Task: estimate the GGA-PBEsol result for ZrNa2Cs2S3Se (P1, no. 1).
Answer: static dielectric constant 6.4

Q: What does PET-OMAD-S (machine-learned potential) give for Ga2Al2As3Bi (R3m)?
A: The bulk modulus is 57 GPa.

Q: What does HSE12 give for Sn2Ag2Ni (P-6m2, no. 187) (cell parameters taken from NiCu2Sn2)?
A: The calculated band gap is 0.00 eV.

Measurements on unstrained WCa3O6 (P21/c) find a highest zone-centre phonon of 810 cm⁻¹ (polycrystal, Raman).
Q: What does r²SCAN give for double perovskite WCa3O6 (+0.75% [100]/[010] shear strain) (remark: without LO-TO splitting)?
A: The highest zone-center phonon is 813 cm⁻¹.

Task: estimate the GGA-PBEsol result for In4PTe3 (Pm-3m, no. 221).
Answer: transverse speed of sound in a polycrystal 1.901 km/s and elastic Debye temperature 211.2 K

Q: What does HSE give for AlScYIn (F-43m, no. 216)?
A: The calculated band gap is 0.00 eV.

Q: What does revTPSS give for ZnZr3N (Pm-3m, no. 221)?
A: The density of states within about 0.2 eV of the Fermi level is 0.505 states/eV per atom.

Task: estimate the r²SCAN result for ZrBaO3 (I4/mcm, no. 140) (biaxial ε_∥ = -3%, (001) plane) (remark: doubtful).
Answer: energy relative to the unstrained cell 26.50 meV/atom and mean in-plane stress, positive in tension -9.760 GPa